Simulation summary

| Crystal | Symmetry | Theory | Result | measured |
|---|---|---|---|---|
| Ba2CoWO6 | Fm-3m | r2SCAN+U | largest atomic moment 2.65 μB; magnetisation 0.00 T; lead of parallel spins over the best other order -7 meV per magnetic atom | ordered moment 2 μB (cubic double perovskite, rock-salt ordered, powder, for Co, 2 K, neutron diffraction), saturation moment per atom 0.21 μB (in a saturating field, 1.6 K, pulsed-field magnetization) |
| caesium nitrite | P21/c | r2SCAN+rVV10 | net magnetic moment 0.00 μB/atom | - |
| Cu2HfGeS4 | Cm | r2SCAN meta-GGA | net magnetic moment 0.00 μB/atom | - |
| Au/Pd(100) (T = 330 K, F = 0.01 ML/s) | - | VASP (PBE) | terrace barrier 0.601 eV; descent barrier 0.497 eV; log10 of the islands per cm² 12.42; seed left bare at 1 ML 1.60 %; atoms swapped into the seed 0.0 % | - |